Calculated properties

- CeTi2Ga2Sb in P4mm: DFT (PBE) a 4.091 angstrom, lattice parameter c 7.756 angstrom, calculated density 6.358 g/cm^3, mean nearest-neighbor separation 2.790 angstrom, shortest Sb–neighbor distance in the first coordination shell 2.928 angstrom, first-shell Sb bond distance (max.) 3.100 angstrom
- hexagonal silver(I) oxide in P-3m1, ε_[11-20] = +1%, uniaxial: DFT (PBEsol) atomic volume 13.9 A^3/atom; vs measured: unstrained Ag2O (Pn-3m): volume = 17.98 Å³/atom (diffraction)
- rock-salt lanthanum monosulfide in Fm-3m: r2SCAN meta-GGA N(E) within ~0.2 eV of EF 0.551 states/eV per atom, ⟨vF⟩ 7.278 10⁵ m/s, arithmetic mean of the Voigt and Reuss shear moduli 42.49 GPa, Young's modulus (Voigt–Reuss–Hill average) 109.2 GPa, stiffness matrix element C11 201.3 GPa, stiffness matrix element C12 26.16 GPa
- CdSn2ZnO4 in P4mm, lattice parameters set to MgSn2ZnO4 values: AM05 directional harmonic mean hole mass ⟨1/mh*⟩⁻¹ 0.553 m_e
- MgZnO2 in Pmn2_1, ε_[010] = +1%, uniaxial: PBE+D3(BJ) directional harmonic mean hole mass ⟨1/mh*⟩⁻¹ 0.945 m_e, ΔE vs. the undeformed cell 0.177 meV atom⁻¹, uniaxial tensile stress (negative in compression) 0.575 GPa
- tetragonal perovskite PTO, +2% biaxial strain parallel to (001): DFT (PBEsol) a 3.946 angstrom, lattice parameter c 4.033 angstrom, calculated density 8.014 g/cm^3, mean nearest-neighbor separation 2.018 angstrom, shortest O–neighbor distance in the first coordination shell 1.788 angstrom, first-shell O bond distance (max.) 1.991 angstrom; vs measured: unstrained PbTiO3 (P4mm): density = 7.9 g/cm³ (single crystal); unstrained PbTiO3 (tetragonal perovskite, P4mm): a = 3.905 Å (293 K)
- lonsdaleite germanium, +1.2% biaxial strain parallel to (0001): PET-MAD-S 1.6 (machine-learned potential) ΔE vs. the undeformed cell 2.897 meV atom⁻¹, ⟨σ∥⟩ (tension positive) 1.639 GPa
- Cu3S2Se in P-6m2, -4.5% biaxial strain parallel to (0001): DFT (PBEsol) N(E) within ~0.4 eV of EF 0.260 states/eV per atom, ΔE vs. the undeformed cell 54.89 meV atom⁻¹, ⟨σ∥⟩ (tension positive) -11.96 GPa
- Sn4S3Se, sheet, +1.5% biaxial strain in its plane: RPBE (remark: doubtful) E_vac − E_VBM 4.16 eV
- Ga2Al3P3As2 in R3m, +1.5% biaxial strain parallel to (0001): PBEsol+D3 directional harmonic mean hole mass ⟨1/mh*⟩⁻¹ 0.222 m_e
- WMoCo6 in P-6m2, +0.5% biaxial strain parallel to (0001): DFT (PBEsol) N(E) within ~0.2 eV of EF 0.769 states/eV per atom, spin polarization near the Fermi level -5.97 %, highest spin moment of any atom 0.328 μB, ΔE vs. the undeformed cell 0.909 meV atom⁻¹, ⟨σ∥⟩ (tension positive) 3.015 GPa
- MgCdZn2O4 in Amm2: HSE06@PBE computed band gap Eg 2.23 eV
- Sr3Ni2O5F2 in I4/mmm: r2SCAN meta-GGA net magnetization 0.17 μ_B/atom
- Cd4SnSe4Te in R3m: PET-OMat-S (machine-learned potential) frequency of the lowest Γ-point optical mode (negative values denote imaginary frequencies) -30.16 1/cm
- TaRhCo2 in P4/mmm: DFT (PBEsol) formation energy from the elements -0.37 eV atom⁻¹
- AgCu2Ga in F-43m: DFT (PBE) formation energy from the elements 0.01 eV atom⁻¹
- HgZn3S4 in P3m1: DFT-LDA average electron effective mass 0.10 m_e
- Ca3CrFeO6 in R-3c: PBE+U formation energy from the elements -2.75 eV atom⁻¹
- indium monotelluride in P6_3/mmc: PBE+D3(BJ) formation energy from the elements -0.26 eV atom⁻¹; vs measured: InTe (I4/mcm): formation enthalpy = -17.2 kcal/mol, or -0.373 eV/atom (298 K)
- lithium hydroxide in P4/nmm, -2% biaxial strain parallel to (001): PET-OMat-S+D3(BJ) (machine-learned potential) atomic volume 8.2 A^3/atom; vs measured: unstrained LiOH (P4/nmm): volume = 9.08 Å³/atom (diffraction)
- Sr2TiZrO6 in P4/mmm, at p = 3 GPa: DFT (PBEsol) a 4.010 angstrom, lattice parameter c 7.953 angstrom, calculated density 5.329 g/cm^3, mean nearest-neighbor separation 2.121 angstrom, shortest Sr–neighbor distance in the first coordination shell 2.748 angstrom, first-shell Sr bond distance (max.) 2.901 angstrom
- Fe2O3 in R-3c, +2% biaxial strain in the (0001) plane: DFT (PBEsol) spin polarization near the Fermi level -98.43 %, highest spin moment of any atom 0.942 μB, ⟨σ∥⟩ (tension positive) 6.641 GPa; vs measured: unstrained Fe2O3 (α, R-3c): ordered moment = 4.9 μB (for Fe, 4.2 K)
- tin monosulfide, two-dimensional (2D) nanosheet: DFT (PBE) EA 3.16 eV
- Mo2SeTe3 in P3m1: PBE+D3(BJ) atomic volume 23.0 A^3/atom